Bi$_2$Ga$_4$O$_9$ (Pbam, No. 55) by rev-vdW-DF2 → unit-cell parameter a 7.961 Å, b 8.396 Å, c-axis lattice parameter 5.962 Å; vs lab value: a = 7.93, b = 8.31, c = 5.92 Å (diffraction, on the paper's own axes)
tetragonal platinum(II) sulfide by HSE06 hybrid DFT → unit-cell parameter a 3.505 Å, c-axis lattice parameter 6.056 Å; vs lab value: a = 3.47, c = 6.11 Å (X-ray powder diffraction)
skutterudite CeP12Ru4 by vdW-DF3-opt2 → unit-cell parameter a 8.065 Å; vs lab value: a = 8.038 Å (filled skutterudite)
trinickel phosphide (I-4, No. 82) by r2SCAN meta-GGA → unit-cell parameter a 8.882 Å, c-axis lattice parameter 4.340 Å; vs lab value: a = 8.954, c = 4.386 Å (tI32)
BeAl2O4 (Pnma) by r2SCANh → unit-cell parameter a 9.376 Å, b 5.458 Å, c-axis lattice parameter 4.410 Å; vs lab value: a = 9.404, b = 5.476, c = 4.427 Å (diffraction, on the paper's own axes)
cubic cadmium fluoride by r2SCAN-L → unit-cell parameter a 5.407 Å; vs lab value: a = 5.388 Å
B2 HfRu (Pm-3m) by r2SCAN0 → unit-cell parameter a 3.225 Å; vs lab value: a = 3.225 Å (diffraction)
defect chalcopyrite cadmium thiogallate by HSE06 hybrid DFT → unit-cell parameter a 5.611 Å, c-axis lattice parameter 10.282 Å; vs lab value: a = 5.577, c = 10.08 Å (defect chalcopyrite, 298 K)
cotunnite-type SnCl2 (Pnma) by r2SCAN0 → unit-cell parameter a 8.108 Å, b 4.270 Å, c-axis lattice parameter 9.760 Å; vs lab value: a = 7.793, b = 4.43, c = 9.207 Å (diffraction, on the paper's own axes)
RbCu2VS4 (Ama2) by revPBE+D3 → unit-cell parameter a 7.178 Å, b 17.913 Å, c-axis lattice parameter 5.331 Å; vs lab value: a = 7.382, b = 18.187, c = 5.413 Å (293 K, diffraction, on the paper's own axes)
gamma-indium monoselenide (R3m, No. 160) by r2SCAN meta-GGA → unit-cell parameter a 4.043 Å, c-axis lattice parameter 26.097 Å; vs lab value: a = 4 Å (rhombohedral, X-ray diffraction)
chromium(III) fluoride (R-3c, No. 167) by DFT (PBE) → unit-cell parameter a 5.115 Å, c-axis lattice parameter 13.301 Å; vs lab value: a = 4.98, c = 13.22 Å (trigonal)